crystal	space group	case	experiment	theory	remark	result
LaPtGe2Sn	I4mm	-	-	r2SCAN	without LO-TO splitting	top optical phonon 218 cm-1
TiSe	P6_3/mmc	-	-	LDA	-	density of states within about 0.4 eV of the Fermi level 0.623 states/eV per atom
CuNbO3	C2/m	+2.4% equibiaxial strain in (001)	-	PBEsol	-	energy relative to the unstrained cell 4.519 meV/atom; mean in-plane stress, positive in tension 2.230 GPa
Zn3CdTe4	Amm2	-	-	SOGGA11	-	static permittivity 9
NaYSeTe	R3m	-	-	WC	-	hole mass (harmonic mean over directions) 0.364 m_e
WPd2	Immm	+3% equibiaxial strain in (001)	-	optB88-vdW	-	density of states within about 0.2 eV of the Fermi level 0.627 states/eV per atom; mean Fermi velocity 4.880 10⁵ m/s; energy relative to the unstrained cell 37.13 meV/atom; mean in-plane stress, positive in tension 12.36 GPa
B33 NiTi	Cmcm	-1.5% biaxial strain in the (001) plane, other dimensions held	-	PBEsol	-	density of states within about 0.2 eV of the Fermi level 0.675 states/eV per atom; mean Fermi velocity 2.142 10⁵ m/s; energy relative to the unstrained cell 6.732 meV/atom; mean in-plane stress, positive in tension -5.652 GPa
AcZn2VN4	I-42m	+2% uniaxial strain along [001], other dimensions held	-	PBEsol	-	lowest optical phonon at the zone centre (negative if imaginary) 128.8 cm⁻¹; mean electronic relative permittivity 9.270; long-wavelength refractive index (mean over directions) 3.045
NbIrZn	Cmcm	-	-	LDA	-	density of states within about 0.2 eV of the Fermi level 0.494 states/eV per atom
LaAu4Ag2	I4/mmm	-	-	PET-MAD-S 1.6 (machine-learned potential)	-	elastic constant C44 20.29 GPa; Poisson's ratio (Hill average) 0.365; longitudinal speed of sound in a polycrystal 3.137 km/s; transverse speed of sound in a polycrystal 1.447 km/s; elastic Debye temperature 178.2 K
WRu3	P6_3/mmc	-	-	r2SCAN	-	volume 14 Å³/atom
Rb2AuBr	Fm-3m	-	-	PBEsol	without LO-TO splitting	top optical phonon 75 cm-1
Ir5In	P-62m	-	-	PET-OMAD-S (machine-learned potential)	-	elastic constant C44 89.42 GPa; Poisson's ratio (Hill average) 0.317; longitudinal speed of sound in a polycrystal 4.639 km/s; transverse speed of sound in a polycrystal 2.401 km/s; elastic Debye temperature 325.1 K
Cd2HgS2Se	P1	-	-	PBEsol	-	calculated smallest direct gap 0.741 eV
Sn2Ge2STe3	R3m	-	-	r2SCAN	-	lowest optical phonon at the zone centre (negative if imaginary) 36.23 cm⁻¹
fluorite-type AuIn2	-	-0.75% [110] uniaxial strain	unstrained AuIn2 (Fm-3m): volume 22.91 Å³/atom (diffraction)	r2SCAN	-	volume 24 Å³/atom
NiO2	R-3m	-	-	MACE-MPA-0+D3(BJ) (machine-learned potential)	-	lowest optical phonon at the zone centre (negative if imaginary) 438.5 cm⁻¹
Y2RhNi	P4/mmm	-	-	PET-OMat-S (machine-learned potential)	-	elastic constant C44 32.03 GPa; Poisson's ratio (Hill average) 0.327; longitudinal speed of sound in a polycrystal 4.427 km/s; transverse speed of sound in a polycrystal 2.245 km/s; elastic Debye temperature 277.1 K
Na2HgCl4	Cmmm	-	-	AM05	-	calculated band gap 2.5 eV
AuPO4	I-4	using the AuAsO4 cell parameters	-	r2SCAN	-	mean distance to the nearest neighbour 1.627 Å; mean distance from the P site to its 4 nearest neighbours 1.550 Å
In2LuAlS6	R3	using the Y2LuAlS6 cell parameters	-	r2SCAN	-	static permittivity 21
AgCd2GaTe4	I-42m	+0.5% equibiaxial strain in (001)	-	HSE06	-	volume 33 Å³/atom
Cu2GaBSe4	I-4	-	-	r2SCAN	-	density 5.632 g/cm³; mean distance to the nearest neighbour 2.211 Å; lattice constant a 5.434 Å; lattice constant c 10.46 Å; mean distance from the Ga site to its 4 nearest neighbours 2.423 Å
Mg4BeSe2Te3	Imm2	-	-	HSEsol	-	lowest optical phonon at the zone centre (negative if imaginary) 37.08 cm⁻¹